Simulation summary

Crystal	Space group	System	Functional	Remark	Result	experiment
CdAlAsTe	R3m	on the lattice of CdAlSbTe	HSE	-	theoretical bandgap energy 0.45 eV	-
Au<sub>5</sub>Mo<sub>3</sub>	Cmmm	fixed Cr<sub>3</sub>Au<sub>5</sub> cell	GGA-PBEsol	doubtful: a control may not isolate what it is meant to, or may not be quite as described	electronic density of states near the Fermi level (within about 0.2 eV) 0.945 states/eV per atom	-
GaNi<sub>2</sub>Mn	P4/mmm	-	r²SCAN	doubtful: it relaxed to a cell whose proportions differ from the given one's by over 8%	electronic density of states near the Fermi level (within about 0.2 eV) 0.339 states/eV per atom; Fermi-surface average of v<sub>F</sub> 5.617 10⁵ m/s; near-E<sub>F</sub> spin polarization -20.92 %; largest local spin magnetic moment μ<sub>spin</sub> 3.747 μ_B; orbital magnetic moment of the most magnetic element 0.011 μ_B	GaNi2Mn (Fm-3m): ordered moment = 3.05 μB (for Mn, 220 K, powder neutron diffraction)
Sr<sub>8</sub>Te<sub>3</sub>SeH<sub>8</sub>	C2/m	-	PET-OMat-S (machine-learned potential)	-	volume per atom 22.3 Å^3/atom	-
ScSiSe<sub>3</sub>	R-3	+4.5% (0001) biaxial strain	vdW-DF3-opt2	-	theoretical bandgap energy 1.27 eV	-
GaNa<sub>2</sub>H<sub>5</sub>	P4/mmm	-	AM05	doubtful: the gap is so narrow that the bands may be inverted	conduction-band effective mass 0.38 m_e	-
Ca<sub>4</sub>Sr<sub>2</sub>SeTe<sub>5</sub>	C2/m	+1% axial strain in the [010] direction	HSE	-	volume per atom 33.2 Å^3/atom	-
AlTlAg<sub>2</sub>Sc<sub>4</sub>	R-3m	-	PET-OMat-S (machine-learned potential)	-	elastic stiffness constant C<sub>44</sub> 28.19 GPa; ν<sub>VRH</sub> 0.314; polycrystalline longitudinal elastic wave velocity v<sub>l</sub> 4.338 km s⁻¹; polycrystalline transverse sound velocity 2.258 km s⁻¹; Debye temperature from elastic wave velocities 272.4 K	-
Ti<sub>2</sub>W<sub>3</sub>Ta<sub>3</sub>	Immm	pressure: 4 GPa	r²SCAN	-	electronic density of states near the Fermi level (within about 0.2 eV) 0.985 states/eV per atom	-
TiRu4Al3	Fmmm	-	GGA-PBEsol	doubtful: it relaxed to a cell whose proportions differ from the given one's by over 8%	theoretical bandgap energy 0.00 eV	-
BaCuSO	Pmmm	-	HSE	-	wavenumber of the lowest-lying optical phonon at the Brillouin zone centre (negative if imaginary) -176.2 cm^-1	-
post-perovskite Fe<sub>2</sub>O<sub>3</sub>	-	-	rigid-ion Morse (force field)	-	volume per atom 9.0 Å^3/atom	Fe2O3 (R-3c): volume = 10.04 Å³/atom (diffraction)
Mo<sub>3</sub>Ti<sub>4</sub>	Cm	pressure: 15 GPa	r²SCAN	-	electronic density of states near the Fermi level (within about 0.2 eV) 1.032 states/eV per atom	-
ZnMgSe<sub>2</sub>	R3m	-	evGW@r²SCAN	-	theoretical direct gap E<sub>g</sub>,dir 3.489 eV	-
MgMn<sub>8</sub>Ta<sub>3</sub>	P3m1	-	GGA-PBEsol	-	volumetric mass density 11.06 g/cc; mean nearest-neighbour distance 2.462 Å; a 4.729 Å; lattice parameter c 7.806 Å; average of the 16 shortest interatomic distances from the Mg site 2.805 Å	-
Mo<sub>11</sub>W	Immm	sheared by +1.8% between the [001] and [010] axes	PET-MAD-S 1.6 (machine-learned potential)	-	elastic strain energy 1.565 meV/atom; shear stress 1.803 GPa	-